monoclinic HgZnMg4O6 [C2/m, #12]
functional: MACE-MPA-0 (machine-learned potential)
elastic-constant Debye temperature T_D: 486.6 K

trigonal Au2Pt2Mo [P-3m1, #164], uniaxial strain ε = -1% along [1-100]
functional: MACE-MPA-0 (machine-learned potential)
lowest optical-branch frequency at the BZ center (negative for an imaginary mode): 23.12 cm⁻¹

Na2CdSnCl6 [R3]
functional: DFT-r2SCAN
ΔE_f: -1.57 eV per atom

monoclinic tungsten diarsenide (WAs2) [C2/m, #12], (001) in-plane biaxial strain of -0.5%
functional: SCAN
calculated E_gap: 0.00 eV

tetragonal Rb2AsCl5 [I4mm, #107], in the Rb2AsBr5 lattice
functional: DFT-PBEsol
calculated E_gap: 3.20 eV

trigonal RhBaSbO6 [P312, #149]
functional: DFT-HSE06
largest atomic spin magnetic moment: 1.054 μB

KLiMg2Bi2 [P4mm]
functional: DFT-r2SCAN
ΔE_f: -0.52 eV per atom

rhombohedral CuNi2PdSc4 [R-3m, #166], (10-10) in-plane biaxial strain of +1%
functional: MACE-MPA-0 (machine-learned potential)
strain energy: 1.620 meV per atom
average in-plane normal stress (+ tensile, − compressive): 1.520 GPa

monoclinic Li2TeI4Br2 [C2, #5]
functional: SCAN
remark: doubtful: it includes the strain energy of another functional's geometry
E_mix (ref. Li2TeI6 and Li2TeBr6, both P-31m): 5.305 meV per atom

cubic PdSr2 [Fm-3m, #225]
functional: MACE-MPA-0 (machine-learned potential)
bulk modulus K: 25 GPa

fcc gold, uniaxial strain ε = -1.5% along [001]
functional: r²SCAN+SOC
density of states within about 0.2 eV of the Fermi energy: 0.281 states/eV per atom
Fermi velocity averaged over the Fermi surface: 13.57 10⁵ m/s
isotropically averaged Drude plasma energy: 8.913 eV
ω_p (basal plane): 8.929 eV
ħω_p,c: 8.880 eV
orientationally averaged ρλ figure of merit: 8.486 10⁻¹⁶ Ω m²
measured: unstrained Au (Fm-3m): plasma energy = 8.83 eV (optical constants), plasma energy = 9 eV (Drude, interband term separate), plasma energy = 9.03 eV (Drude fit by eye to infrared optical constants)

Sr3SSe2 [P-3m1]
functional: PET-MAD-S 1.6 (machine-learned potential)
bulk modulus K: 47 GPa

orthorhombic Zn2PdLaSi [Imm2, #44]
functional: DFT-r2SCAN
atomic volume: 18.8 Å^3/atom

tetragonal Ir2ZrCa [P4/mmm, #123]
functional: SOGGA
remark: without LO-TO splitting
highest Γ-point phonon frequency: 261 cm⁻¹

trigonal In2Mn3VC2 [P3m1, #156]
functional: DFT-r2SCAN
density of states within about 0.2 eV of the Fermi energy: 0.332 states/eV per atom
spin polarization P close to the Fermi level: -50.33 %
largest atomic spin magnetic moment: 2.909 μB

BaTa2O6 [Pbam]
functional: PET-OMat-S+D3(BJ) (machine-learned potential)
atomic volume: 14.0 Å^3/atom

monoclinic H2AlCoO4 [Cm, #8]
functional: RPA@r²SCAN
ΔE_f: -1.81 eV per atom

tetragonal Cu3CdY2 [P4mm, #99]
functional: DFT-r2SCAN
atomic volume: 19.0 Å^3/atom

Ba2RuAgC [P4/mmm]
functional: optB88-vdW
remark: doubtful: it includes the strain energy of another functional's geometry
ΔE_f: 0.00 eV per atom

cubic Cu7Ni [Fm-3m, #225], in the PdCu7 lattice
functional: r²SCAN+rVV10
net magnetic moment μ: 0.00 μB/atom

tetragonal Sc2PN [P4/mmm, #123]
functional: DFT-PBEsol
remark: doubtful: the cell and its end members may not have kept one structure
E_mix (ref. ScN and ScP, both Fm-3m): 407.5 meV per atom

tetragonal strontium oxide (SrO) [P42/mnm, #136]
functional: B3LYP
calculated direct band gap: 4.043 eV
measured: SrO (NaCl structure, Fm-3m): smallest direct gap = 5.79 eV (2 K, at X)

Y2InGe [Amm2], on the lattice of La2InGe
functional: DFT-r2SCAN
density of states within about 0.2 eV of the Fermi energy: 0.675 states/eV per atom
Fermi velocity averaged over the Fermi surface: 3.747 10⁵ m/s
isotropically averaged Drude plasma energy: 3.148 eV
orientationally averaged ρλ figure of merit: 20.78 10⁻¹⁶ Ω m²

rhombohedral zinc hexafluorostannate (ZnSnF6) [R-3, #148], (0001) in-plane biaxial strain of +3%
functional: DFT-r2SCAN
remark: doubtful: two programs disagree under PBEsol
lattice parameter a: 5.293 Å
measured: unstrained ZnSnF6 (R-3): a = 5.216, c = 13.801 Å (diffraction)